PET-OMAD-S (machine-learned potential) gives beta-Mg2V2O7 (-1.5% biaxial strain in the (001) plane) an E_strained − E_unstrained of 3.009 meV/atom and a ⟨σ∥⟩ (tension positive) of -2.639 GPa. DFT (r2SCAN) predicts that Nb2MnCu9 (space group P4/mmm) (on the lattice of Nb2MnPt9) has a D(E) averaged from about 0.4 eV below to about 0.4 eV above EF of 0.805 states/eV per atom, a near-EF spin polarization of -12.09 % and a largest local spin magnetic moment μ_spin of 4.264 Bohr magnetons. rev-vdW-DF2 gives UNi5Si3 (space group P4/mmm) (remark: doubtful: it includes the strain energy of another functional's geometry) a formation enthalpy of -0.46 eV per atom. DFT (r2SCAN) gives CaMgPH (space group R-3m) a G_VRH of 41.24 GPa, an aggregate Young's modulus Y (VRH) of 98.95 GPa, a C11 of 117.3 GPa, a C12 of 36.15 GPa and a C13 of 27.25 GPa. PET-OMAD-S (machine-learned potential) gives Ba4AlInSn2P2 (space group Pm) a K0 of 23 GPa. rVV10 gives C20H18F2N2O4 (space group P-1) (at 0.5 GPa) (remark: without LO-TO splitting) a highest-frequency Γ mode without LO–TO splitting of 3173 cm-1. hybrid DFT (HSE06) gives IrGa4Al (space group I4/mcm) (-1.2% biaxial strain in the (001) plane) a volume per atom of 16.4 Å³ per atom. DFT-PBEsol predicts that Ca2LaAuTe4 (space group P2/m) has a calculated band-gap energy of 0.00 eV. PET-OMat-S (machine-learned potential) gives Nb3Ge2 (space group P4/mbm) (remark: without LO-TO splitting) a highest-frequency Γ mode without LO–TO splitting of 276 cm-1. DFT (LDA) gives ordered W0.75Mo0.25Ge0.5Si1.5 (space group Pm) a D(E) averaged from about 0.4 eV below to about 0.4 eV above EF of 0.162 states/eV per atom. DFT (LDA) gives LiAgAl2Sn2Se8 (space group Imm2) a calculated band-gap energy of 0.15 eV. DFT-PBEsol predicts that AgIn2Bi (space group R3m) has a formation enthalpy of 0.06 eV per atom. DFT-PBEsol gives K2CdSnI6 (space group R3) a volume per atom of 41.2 Å³ per atom. PBEsol+DMFT predicts that Mn2CoInN (space group P4/mmm) (+1% biaxial strain in the (001) plane) has a calculated band-gap energy of 0.00 eV. HSE06+D3 predicts that C6H8N2 (space group P21/c) has a volume per atom of 8.9 Å³ per atom. Measurements on C6H8N2 (P21/c) find a volume of 9.22 Å³/atom (183 K, diffraction). DFT (r2SCAN) gives Zr2RuGe2 (space group P4/mbm) a formation enthalpy of -0.82 eV per atom.